Computed values

| Compound | Symmetry | Theory | Volume [Å³/atom] | expt. |
|---|---|---|---|---|
| W4As3S8 | P-3, trigonal | vdW-DF-cx | 20 | - |
| calcium indate | Fd-3m, cubic | DFT (r2SCAN) | 14 | - |
| niobium arsenide | Pmmn, orthorhombic | DFT (r2SCAN) | 17 | NbAs (I41md): volume = 17.39 Å³/atom (diffraction) |
| LiIrTeO6 | P-31c, trigonal | DFT (r2SCAN) | 12 | - |
| MgZnBeTe3 | P1 | HSEsol | 27 | - |
| Zr12Co15Al32 | R3m | DFT (r2SCAN) | 15 | - |
| vanadium pentoxide | P4/nmm, tetragonal | hybrid DFT (HSE06) | 14 | V2O5 (Pmmn): volume = 12.65 Å³/atom (diffraction) |
| sodium germanate | Cmc2_1, orthorhombic | DFT (r2SCAN) | 14 | volume = 13.78 Å³/atom (diffraction) |